hybrid DFT (HSE06) run on MnAl2O5 [C2/c] (remark: the magnetic order is undecided) finished: magnetization M = 0.00 μB per atom
DFT (r2SCAN) run on LiSr3OsO6 [No. 167] finished: atomic volume = 13.7 A^3/atom
DFT (r2SCAN) run on Mg2BeO3 [No. 36] finished: formation energy from the elements = -2.83 eV atom⁻¹
DFT (r2SCAN) run on Mo2Mn4Ga3C3 [No. 63], treated as non-magnetic finished: calculated density = 8.07 g/cm3, cohesive energy (E_coh) = 4.59 eV atom⁻¹, N(E_F) = 0.655 per eV per atom
r2SCAN+rVV10 run on Mn2VS3 [No. 57] finished: atomic volume = 16.3 A^3/atom
DFT (r2SCAN) run on Ba2N [P-3m1] finished: atomic volume = 35.5 A^3/atom; vs measured: Ba2N (R-3m): volume 35.03 Å³/atom (293 K, diffraction)
DFT (r2SCAN) run on Ba3GaTiN4 [No. 1] finished: formation energy from the elements = -1.07 eV atom⁻¹
PET-MAD, harmonic, on a structure that the potential relaxed and DFT didn't run on HfGeAs2 [No. 11] finished: wavenumber of the lowest-lying q = 0 optical phonon computed with an ML potential (negative for an unstable mode) = -6 cm^-1, highest Γ-point phonon frequency without LO-TO splitting (machine-learning potential) = 313 cm^-1, lowest vibrational wavenumber among modes that double the unit cell (machine-learned force field, negative when imaginary) = -6 cm^-1, maximum phonon frequency (machine-learning potential) = 313 cm^-1
r2SCAN+rVV10 run on Au5Ge2As3 [P-1] finished: atomic volume = 20.5 A^3/atom
DFT (r2SCAN) run on Ti17MnO3 [No. 160] finished: incompressibility = 137 GPa
DFT (r2SCAN) run on AgSiF6 [No. 2] finished: atomic volume = 12.0 A^3/atom
DFT (r2SCAN) run on Mg3IrO6 [No. 206] finished: calculated density = 5.62 g/cm3, energy above the convex hull of competing phases = 40 meV atom⁻¹, cohesive energy (E_coh) = 4.98 eV atom⁻¹
DFT (r2SCAN) run on BaPbO3 [Imma] finished: G-modulus = 40 GPa, tensile modulus = 108 GPa
r2SCAN+rVV10 run on Hf2SnO5 [No. 2] finished: formation energy from the elements = -3.20 eV atom⁻¹
r2SCAN+U run on Lu2NiO5 [No. 135] finished: atomic volume = 12.0 A^3/atom
hybrid DFT (HSE06) run on LiLaCdTeO6 [No. 146] finished: calculated lowest direct bandgap = 4.36 eV, calculated band gap in the presence of spin-orbit coupling = 4.26 eV
r2SCAN+U run on Co3MnO4 [No. 31] finished: magnetization M = 0.50 μB per atom
DFT (r2SCAN) run on Ti2TaN2 [No. 64] finished: calculated density = 8.82 g/cm3, energy above the convex hull of competing phases = 10 meV atom⁻¹, cohesive energy (E_coh) = 6.94 eV atom⁻¹, N(E_F) = 0.40 per eV per atom
r2SCAN+rVV10 run on BiIr2O7 [No. 14] finished: max. atomic moment = 0.49 μ_B, magnetization = 0.00 T, magnitude of the spin polarisation of the Fermi-level density of states = 0.00 %, E(lowest non-FM order) − E(FM) = -15 meV per magnetic atom
r2SCAN+U run on KCu2FeV2O9 [No. 63] finished: atomic volume = 15.0 A^3/atom
r2SCAN+U+rVV10 run on CuMnO2 [No. 12] finished: G-modulus = 43.1 GPa, tensile modulus = 117 GPa
DFT (r2SCAN) run on Th2Fe3Pd15 [No. 123] finished: formation energy from the elements = -0.46 eV atom⁻¹
DFT (r2SCAN) run on Lu13Co18H24 [P4/mmm] finished: G-modulus = 57 GPa, tensile modulus = 148 GPa
DFT (r2SCAN) run on Cd3Be2O5 [No. 139] finished: calculated density = 7.04 g/cm3, energy above the convex hull of competing phases = 265 meV atom⁻¹, cohesive energy (E_coh) = 4.18 eV atom⁻¹, N(E_F) = 0.04 per eV per atom
DFT-PBEsol run on BaB5O4 [No. 31] finished: magnetization M = 0.00 μB per atom
r2SCAN+rVV10 run on strontium acetylide [No. 12] finished: atomic volume = 19.1 A^3/atom; vs measured: SrC2 (I4/mmm): volume 19.09 Å³/atom (diffraction)
DFT (r2SCAN) run on Mn2PdGa [No. 139] finished: G-modulus = 58 GPa, tensile modulus = 148 GPa
r2SCAN+rVV10 run on Co2Ni (10-10) surface [No. 164] finished: surface energy γ = 2.96 J m⁻²
hybrid DFT (HSE06) run on BeCN2 [P63cm] finished: calculated lowest direct bandgap = 3.50 eV
DFT-PBEsol run on Ba2Fe3IrAs4 [No. 21] finished: calculated band gap = 0.00 eV
r2SCAN+rVV10 run on Al2SnO4 [No. 14], treated as non-magnetic finished: calculated density = 4.99 g/cm3, cohesive energy (E_coh) = 5.99 eV atom⁻¹
DFT (r2SCAN) run on CrOsO4 [No. 18] finished: calculated density = 8.33 g/cm3, energy above the convex hull of competing phases = 17 meV atom⁻¹, cohesive energy (E_coh) = 5.50 eV atom⁻¹